Calculated properties

Mo2SeTe3 in P3m1, biaxial ε∥ = +1.5%, (0001) plane / LDA (remark: doubtful) / mean electron effective mass 0.79 m_e
Sn7ZnO8 in Pmm2, biaxial ε∥ = -1.5%, (001) plane / r2SCAN+D3(BJ) / hole mass (harmonic mean over directions) 1.849 m_e / mean in-plane stress, positive in tension -2.951 GPa
LiCu3Sn2 in P-3m1 / PET-MAD-S 1.6 (machine-learned potential) / formation energy 0.07 eV/atom
TaSbS5 in I4mm / PBE / formation energy -0.17 eV/atom
MnBPO5 in P3_121 / r2SCAN / largest spin moment on one atom 4.620 μB
KGeI3 in R3m, at the lattice parameters of TlGeI3 / PBEsol / mean electron effective mass 0.17 m_e
corundum-type Ti2O3, under uniaxial strain of -1% in the [11-20] direction / PET-OMat-S (machine-learned potential) / energy relative to the unstrained cell 0.559 meV/atom / uniaxial stress, positive in tension -1.784 GPa
NaBiSn2O6 in P4/mmm / PBEsol / density 7.142 g/cm³ / mean distance to the nearest neighbour 2.172 Å / lattice constant a 4.026 Å / lattice constant c 8.110 Å / mean distance from the Sn site to its 6 nearest neighbours 2.031 Å
NaNbOH3 in P-1 / SevenNet-l3i5 (machine-learned potential) (remark: doubtful: it relaxed to a cell whose proportions differ from the given one's by over 8%) / shear modulus (Hill average) 13.98 GPa / Young's modulus (Hill average) 36.49 GPa
CaMnPb2 in I-4m2, biaxial ε∥ = +2%, (001) plane / LDA / density of states within about 0.2 eV of the Fermi level 0.768 states/eV per atom / largest spin moment on one atom 4.215 μB
BN in Fmm2, biaxial ε∥ = -3.6%, (010) plane / rev-vdW-DF2 / volume 8.3 Å³/atom; vs measured: unstrained BN (F-43m): volume 5.91 Å³/atom (diffraction)
Ti7NiSi8 in Pm, biaxial ε∥ = -2.25%, (001) plane / r2SCAN / calculated band gap 0.00 eV